Calculated properties

orthorhombic CoCr [Pnma, #62], 20 GPa by r2SCAN => volume 9.9 A^3/atom
monoclinic Sn₄CdZnO₆ [Pm, #6], 2.5 GPa by r2SCAN => orientationally averaged effective hole mass (harmonic average) 1.468 m₀
CoSi [P213], on the lattice of VSi by PBEsol => longitudinal wave speed cL in a polycrystal 4.122 km s⁻¹, polycrystalline shear wave velocity 3.057 km s⁻¹, θD from the mean sound velocity 417.3 K [experiment: unstrained CoSi (B20, P213): Debye temperature 625 K (from elastic constants)]
orthorhombic In₂Ba₂O₅, -1% [010] uniaxial strain by PBEsol => volume 16.7 A^3/atom [experiment: unstrained In2Ba2O5 (Ima2): volume 16.97 Å³/atom (diffraction)]
orthorhombic PdTiGe [Pnma, #62], under biaxial strain of -1% in the (100) plane by r2SCAN => volume 15.3 A^3/atom [experiment: unstrained PdTiGe (P-62m): volume 15.52 Å³/atom (293 K, diffraction)]
tetragonal Ag₅MgSr [I-4m2, #119], under biaxial strain of -1% in the (001) plane by AM05 => theoretical band gap 0.00 eV
Sc2Nb2Fe2SiGe3 [Cm], +0.75% biaxial strain in the (100) plane by r2SCAN => electronic DOS in a window of about ±0.2 eV centered on the Fermi energy 0.652 states/eV per atom, E_strain 1.481 meV/atom, ⟨σ∥⟩ (tension positive) 1.947 GPa
monoclinic RuO₄ [C2/c, #15], 1.5 GPa by LDA => theoretical direct band gap 2.313 eV
LiNiGa6 [P4/mmm] by HSE06 => volume 17.2 A^3/atom
trigonal PbSrTeO₆ [P312, #149] by PBEsol => ΔEf -1.60 eV per atom
tetragonal Si₂ZrGeO₈ [I-42m, #121] by revTPSS => orientationally averaged effective hole mass (harmonic average) 1.952 m₀
trigonal LaBaNaBr₆ [P3, #143], under biaxial strain of +0.5% in the (0001) plane by PBEsol (remark: doubtful) => orientationally averaged effective hole mass (harmonic average) 0.826 m₀
Sc2Ni9Ga [P4/mmm], +1.2% biaxial strain in the (001) plane by MACE-MPA-0 (machine-learned potential) => volume 12.5 A^3/atom
TaNbC2 [P-6m2], at 20 GPa by WC => electronic DOS in a window of about ±0.2 eV centered on the Fermi energy 0.390 states/eV per atom, average vF 4.584 10⁵ m/s
trigonal W₇Ti₂ [P-3m1, #164], +3.6% [1-100] uniaxial strain by r2SCAN => electronic DOS in a window of about ±0.2 eV centered on the Fermi energy 0.643 states/eV per atom, E_strain 12.03 meV/atom, uniaxial stress (+ tensile, − compressive) 7.216 GPa
orthorhombic Al₇Cu₂Pt₅ [Cmmm, #65], under biaxial strain of -1.6% in the (001) plane by PBEsol => volume 13.8 A^3/atom
hexagonal Lu₂N [P6₃mc, #186] by OFR2 => electronic DOS in a window of about ±0.2 eV centered on the Fermi energy 0.669 states/eV per atom
In2S3 [Cc], -3% uniaxial strain along [010] by HSE06 => theoretical direct band gap 2.749 eV, orientationally averaged effective hole mass (harmonic average) 1.108 m₀, E_strain 1.714 meV/atom, uniaxial stress (+ tensile, − compressive) -0.640 GPa [experiment: unstrained In2S3 (β, I41/amd): smallest direct gap 2.03 eV (300 K, optical)]
monoclinic Zr₃HfN₄ [C2/m, #12] by PBEsol => electronic DOS in a window of about ±0.2 eV centered on the Fermi energy 0.311 states/eV per atom
orthorhombic Al₂PtCo₃Ir₂ [Pmmm, #47] by PBEsol => volume 12.7 A^3/atom
orthorhombic CuCoY₄S₂ [Amm2, #38], under biaxial strain of -1.5% in the (001) plane by SevenNet-0 (machine-learned potential) => E_strain 4.046 meV/atom, ⟨σ∥⟩ (tension positive) -2.119 GPa
triclinic C₈H₉IN₂O₃ [P-1, #2] by HSE06+D3 (remark: doubtful) => orientationally averaged effective hole mass (harmonic average) 4.187 m₀
monoclinic C₄H₁₂AuN₂O₆ [C2/c, #15] by r2SCAN+D3(BJ) => volume 8.4 A^3/atom
tetragonal ZnSn₂Mg₃O₆ [P4mm, #99], 6 GPa by r2SCAN+D3(BJ) (remark: doubtful) => orientationally averaged effective hole mass (harmonic average) 1.594 m₀
tetragonal PtNb₂ [P4/nmm, #129] by HSE06 => electronic DOS in a window of about ±0.2 eV centered on the Fermi energy 0.627 states/eV per atom
monoclinic AlSc₄SiNO₈ [P2₁/c, #14] by PBEsol => polycrystalline shear modulus in the Voigt-Reuss-Hill approximation 66.77 GPa, E_VRH 175.6 GPa, Voigt-Reuss-Hill Poisson ratio ν_VRH 0.315, longitudinal wave speed cL in a polycrystal 8.215 km s⁻¹, polycrystalline shear wave velocity 4.268 km s⁻¹
cubic GaSe [Fm-3m, #225] by PBEsol+D3(BJ) => volume 19.3 A^3/atom [experiment: GaSe (P63/mmc): volume 24.24 Å³/atom (diffraction)]
monoclinic GaAlIn₈As₁₀ [Cm, #8], -2% [010] uniaxial strain by r2SCAN => distance from As to its farthest first-shell neighbor 2.641 angstrom, average strain perpendicular to the loading direction 0.531 %
ε-TeI₄, under biaxial strain of +2.4% in the (001) plane by SevenNet-0+D3(BJ) (machine-learned potential) => E_strain 2.028 meV/atom, ⟨σ∥⟩ (tension positive) 0.304 GPa
monoclinic Ge₂S₃Se [Cm, #8] by vdW-DF-C09 => volume 24.9 A^3/atom
tetragonal CuRuMo [I4mm, #107] by r2SCAN+rVV10 => volume 13.6 A^3/atom
orthorhombic CdZn₄Hf₆Si [Cmmm, #65] by PBEsol (remark: without LO-TO splitting) => top zone-centre optical mode 313 cm-1